Cd3Se2Te (space group P3m1) | r²SCAN | theoretical E_g 0.56 eV
Be3CdS2Te2 (space group Pm, No. 6) | LMBJ | theoretical E_g 2.38 eV
GaIr4Fe3 (space group P4/mmm, No. 123) | HSE06 | theoretical E_g 0.00 eV
W2N (ditungsten nitride) (space group Pnnm, No. 58), in the Nb2N lattice | HISS+SOC | theoretical E_g 0.00 eV
ZrTi2C (space group P63/mmc, No. 194) | r²SCAN | theoretical E_g 0.00 eV
Y3SbTe2 (space group Immm) | vdW-DF-cx | theoretical E_g 0.00 eV
33R-silicon carbide (space group R3m, No. 160) | DD-RSH-CAM (remark: doubtful: the result may have an error that comes from the set-up or the analysis) | theoretical E_g 4.16 eV; vs experiment: band gap 3.0 eV (33R, 4.2 K)
ordered AlAs0.5Sb0.5 (space group I-42d, No. 122), (001) biaxial strain, ε = -1.2% | LDA | theoretical E_g 1.16 eV
VSiW (space group I4mm, No. 107) | HSE06 | theoretical E_g 0.00 eV
HgNa2SiS4 (space group I-42m, No. 121), -4.5% strain applied along the [110] axis | PBEsol | theoretical E_g 1.22 eV
SnGe7Si4 (space group P1, No. 1) | HSE06 | theoretical E_g 0.91 eV
BaAg3Sn (space group Fmm2) | optB88-vdW | theoretical E_g 0.00 eV
Cs4SiGeS6 (space group Cm), at 4 GPa | r²SCAN | theoretical E_g 3.04 eV
TaZr3C4 (space group Pm-3m), on the lattice of TaTi3C4 | r²SCAN | theoretical E_g 0.00 eV
Li2KF3 (space group Immm, No. 71), (010) biaxial strain, ε = +0.8% | GW (G0W0@HSE06) | theoretical E_g 11.81 eV
Ru3Nb (space group P63/mmc, No. 194) | r2SCAN+rVV10 | theoretical E_g 0.00 eV; vs experiment: Ru3Nb (phase not stated): band gap 0 eV (a metal, no gap)
SnGe7 (space group I-42m) | r2SCAN+rVV10+SOC | theoretical E_g 0.00 eV; vs experiment: SnGe7 (alloy, Fd-3m): band gap 0.49 eV (film, 4 K, photoluminescence peak)
AgCaSr2 (space group P4mm, No. 99) | r²SCAN | theoretical E_g 0.00 eV
PSeCl (space group P3m1, No. 156), in the AsSeCl lattice | rVV10 | theoretical E_g 0.69 eV
HfFe2CaO6 (space group R3, No. 146) | r²SCAN (remark: not the ground state) | theoretical E_g 0.98 eV
PtCoMoTa (space group Pmmm, No. 47) | r2SCAN+rVV10 | theoretical E_g 0.00 eV
Al6Ga3ZrHf2 (space group Fmmm, No. 69), P = 2 GPa | HISS+SOC | theoretical E_g 0.00 eV
Ba2TlRbBr6 (space group R3, No. 146), in the KTlBa2Br6 lattice | r²SCAN | theoretical E_g 4.74 eV
tetragonal scheelite BVO, (001) biaxial strain, ε = -1% | GW (G0W0@PBEsol) | theoretical E_g 3.57 eV